{"compound": "Ba₂BiTaO₆", "space_group": "C2/m", "system": "+2% strain along the [001] axis, no transverse cell relaxation", "method": "DFT (PBEsol)", "calculated minimum direct band gap [eV]": 2.357, "experiment": "Ba2BiTaO6 (R-3): band gap = 3.2 eV (film, 40 nm, optical absorption)"}
{"compound": "antiperovskite Sr₃SnO", "method": "SevenNet-l3i5 (machine-learned potential)", "cell volume per atom [Å3/atom]": 27.8}
{"compound": "Cu₂HgGeS₃Se", "space_group": "Cm", "method": "PET-MAD-S 1.6 (machine-learned potential)", "bulk modulus B0 [GPa]": 66}
{"compound": "Sn₃GeS₂Se₆", "space_group": "P3m1", "system": "biaxial ε∥ = -1.6%, (0001) plane", "method": "DFT-LDA", "total energy per atom referenced to zero strain [meV atom⁻¹]": 5.141, "mean in-plane stress (negative in compression) [GPa]": -2.271}
{"compound": "FeRhAl₂", "space_group": "P4/mmm", "method": "DFT (r2SCAN)", "remark": "without LO-TO splitting", "highest phonon wavenumber at q = 0 (without LO–TO splitting) [cm^-1]": 385}
{"compound": "CaMgScIn", "space_group": "F4̄3m", "method": "RPA@r2SCAN", "ΔHf [eV atom⁻¹]": -0.24}
{"compound": "SrNiGaGe₂", "space_group": "I4mm", "method": "DFT (r2SCAN)", "electronic DOS in a window of about ±0.2 eV centered on the Fermi energy [states/eV per atom]": 0.309, "ħω_p (directional average) [eV]": 4.357, "free-carrier plasma energy in the ab plane [eV]": 4.183, "c-axis unscreened plasma energy [eV]": 4.687, "direction-averaged ρλ [10⁻¹⁶ Ω m²]": 18.83, "basal-plane ρλ [10⁻¹⁶ Ω m²]": 20.33}
{"compound": "Zr₂N", "space_group": "I4₁/amd", "method": "DFT (PBEsol)", "remark": "without LO-TO splitting", "highest phonon wavenumber at q = 0 (without LO–TO splitting) [cm^-1]": 549}